* ScWIr6 [P4/mmm], 193Ir Mössbauer spectrum: r²SCAN mean isomer shift δ with respect to metallic iridium 0.55 mm/s
* RhPtZn [Pm]: r²SCAN ΔEf -0.3 eV per atom
* ZrTiSe [P4/nmm]: r²SCAN NN Zr–Se separation 2.73 Å, NN Ti–Se separation 2.75 Å
* Ba2RhHfO6 [Fm-3m]: r²SCAN NN Rh–O separation 2.01 Å, NN Hf–O separation 2.07 Å, NN Ba–O separation 2.89 Å
* C7H10O6 [P21]: r²SCAN+rVV10 electron effective mass along [010] 1.9 mₑ, electron effective mass along the a axis 7.4 mₑ
* Fr2PoCl6 [Fm-3m]: r²SCAN+rVV10 mean atoms-in-molecules (AIM) basin volume for Fr 41.0 Å³, mean atoms-in-molecules (AIM) basin volume for Po 18.2 Å³, mean atoms-in-molecules (AIM) basin volume for Cl 32.5 Å³
* Na2PtF6 [P42/mnm]: r²SCAN NN Pt–F separation 1.95 Å, NN Na–F separation 2.24 Å
* WS2 [P-6m2]: GW (G₀W₀@r²SCAN) calculated smallest direct gap 2.33 eV, QP weight at the VBM 0.76, quasiparticle renormalization factor Z at the CBM 0.76, bandgap calculated with spin–orbit coupling (SOC) 1.84 eV, calculated SOC-corrected minimum direct gap 2.06 eV; vs expt.: WS2 (P-6m2): optical gap = 2.0 eV (film, 1 layer, photoluminescence); WS2 (phase not stated): smallest direct gap = 2.06 eV (77 K, A exciton transition energy, exciton binding not added)
* C7H7ClN2O3 [C2/c]: r²SCAN+rVV10 electron density-of-states effective mass 6.3 mₑ, 300 K effective density of conduction-band states NC 4e+20 cm⁻³, energy offset of the second conduction band from the first 0.00 eV, density of states effective mass of holes 24 mₑ, Nv at room temperature 3e+21 cm⁻³, splitting of the top two valence bands 0.00 eV
* TiPd4Zn2In [P4/mmm]: r²SCAN DOS at EF 0.51 per eV per atom
* HoYNBr3 [C2/m]: r²SCAN+rVV10 shifted to the HSE06 gap refractive index at 589 nm in a direction 21° from the a axis 2.10, refractive index at 589 nm for light polarized along b 2.13, n(589 nm) at 53° from c 2.17
* CaScInGa [P4mm]: r²SCAN electron occupation of the 4s subshell per gallium atom 1.4, barycentre of the filled part of the Ga 4s band referenced to the Fermi energy -6.28 eV, electron occupation of the 4p subshell per gallium atom 2.6, barycentre of the filled part of the Ga 4p band referenced to the Fermi energy -2.09 eV